{"formula": "ScAuAl", "sg": "P-62c", "xc": "r2SCAN", "atomic volume [A^3/atom]": 18.4}
{"formula": "Mg6AuIn3", "sg": "P21/m", "xc": "r2SCAN", "atomic volume [A^3/atom]": 21.5}
{"formula": "CsIn5S8", "sg": "#12", "xc": "r2SCAN+rVV10", "atomic volume [A^3/atom]": 24.0}
{"formula": "Sc4Sb3S", "sg": "#65", "xc": "r2SCAN+rVV10", "atomic volume [A^3/atom]": 23.2}
{"formula": "TlSc4Se3", "sg": "P63/mmc", "xc": "r2SCAN", "atomic volume [A^3/atom]": 21.6}
{"formula": "Li2BaSnTe4", "sg": "#121", "xc": "HSE06+D3", "atomic volume [A^3/atom]": 31.1}
{"formula": "Pb7Ni8SnI8O48", "sg": "#5", "xc": "HSE06", "atomic volume [A^3/atom]": 13.3}
{"formula": "Cd(HF2)2", "sg": "Fddd", "xc": "r2SCAN+rVV10", "atomic volume [A^3/atom]": 10.0}
{"formula": "Sc17SnB36", "sg": "#166", "xc": "r2SCAN", "atomic volume [A^3/atom]": 10.1}
{"formula": "BaCaV4N8", "sg": "P-31m", "xc": "r2SCAN", "atomic volume [A^3/atom]": 13.9}
{"formula": "LaAg2Si2", "sg": "#139", "xc": "PBEsol", "atomic volume [A^3/atom]": 19.1, "experiment": "volume 19.63 Å³/atom (diffraction)"}
{"formula": "antiperovskite Sc3SnC", "xc": "r2SCAN", "atomic volume [A^3/atom]": 18.5}